Simulation summary

thallium gallium aluminum iodide (TlGa3Al4I16) in P2 by r2SCAN => modulus of elasticity in shear 3 GPa, Young's modulus E 8 GPa
copper beryllium gallium selenide (CuBe2GaSe4) in I-42m by r2SCAN => modulus of elasticity in shear 42 GPa, Young's modulus E 107 GPa
Ta6CoZnCu8O24 in R3 by r²SCAN+U => modulus of elasticity in shear 86 GPa, Young's modulus E 223 GPa
manganese monotelluride in F-43m by r2SCAN => modulus of elasticity in shear 12 GPa, Young's modulus E 34 GPa; vs experiment: MnTe (F-43m): Young's modulus 34 GPa (film, nanoindentation on the)
intermetallic Li2HfPd2Ag in P4/mmm by r2SCAN => modulus of elasticity in shear 34.5 GPa, Young's modulus E 91.9 GPa
half-Heusler RuTaSb by r2SCAN => modulus of elasticity in shear 78 GPa, Young's modulus E 206 GPa
intermetallic ZrNb7 in Im-3m by r2SCAN => modulus of elasticity in shear 24 GPa, Young's modulus E 67 GPa
SnIrTe in P213 by r²SCAN+rVV10 => modulus of elasticity in shear 30 GPa, Young's modulus E 83 GPa
lanthanum samarium tantalum oxide (LaSmTa2O8) in P2 by r2SCAN => modulus of elasticity in shear 69 GPa, Young's modulus E 180 GPa
Ni2ZnSeO6 in R-3 by r²SCAN+U => modulus of elasticity in shear 60.4 GPa, Young's modulus E 158 GPa
Y2Ca2TeSe3 in R-3m by r2SCAN => modulus of elasticity in shear 32 GPa, Young's modulus E 82 GPa
NbOF3 in P212121 by r2SCAN => modulus of elasticity in shear 28 GPa, Young's modulus E 67 GPa
Ba2Se7O16 in P1 by r2SCAN => modulus of elasticity in shear 10 GPa, Young's modulus E 23 GPa
magnesium scandium zirconium nitride (Mg4Sc2Zr3N9) in Immm by r2SCAN => modulus of elasticity in shear 134 GPa, Young's modulus E 328 GPa
Cs2CuTaSe4 in Fddd by r2SCAN => modulus of elasticity in shear 5 GPa, Young's modulus E 15 GPa
Cr12O17S in C2 by r²SCAN+U => modulus of elasticity in shear 114 GPa, Young's modulus E 291 GPa